Calculated properties

BEEF-vdW predicts that Y2Ru3Cu [R-3m] has an atomic volume of 17.8 A^3/atom.

PBEsol predicts that Pt2ScZn [#225] has a lowest Γ-point phonon frequency excluding acoustic modes (imaginary reported as negative) of 88.32 cm^-1.

PET-OMat-S (machine-learned potential) gives CSi8Sn [#160] (uniaxial strain ε = -0.8% along [11-20]) an atomic volume of 19.5 A^3/atom.

TASK gives Zr2Pt2Se5Te3 [P3m1] (+1.2% biaxial strain in the (0001) plane) a DOS near E_F (about ±0.4 eV) of 0.250 states/eV per atom.

SevenNet-l3i5 (machine-learned potential) gives Ga2SSeTe [#8] an incompressibility of 24 GPa.

rev-vdW-DF2 gives F2OSe [#29] an atomic volume of 15.5 A^3/atom. Experimentally, it has a volume of 16.44 Å³/atom (diffraction).

MACE-MPA-0 (machine-learned potential) predicts that VTi5ZrN7 [R3m] has an enthalpy of formation of -1.64 eV per atom.

PET-OMAD-S (machine-learned potential) gives BCuSSe [#9] (under biaxial strain of +1.6% in the (100) plane) an atomic volume of 15.4 A^3/atom.

HSE06 gives CdHg4Se5 [#82] an atomic volume of 29.4 A^3/atom.

HSE06+D3 gives C26H16O2 [#14] a minimum first-shell distance around H of 1.077 Å and a largest H–ligand distance in the first coordination shell of 1.084 Å.

rVV10 predicts that C14H24Si2 [#12] (remark: doubtful) has an effective mass of electrons of 2.57 m_e.

GW (G₀W₀@PBE) predicts that O12Sc6Te [#148] (12 GPa) has a calculated minimum direct band gap of 6.201 eV and a median photon energy of the optical transitions of 10.77 eV.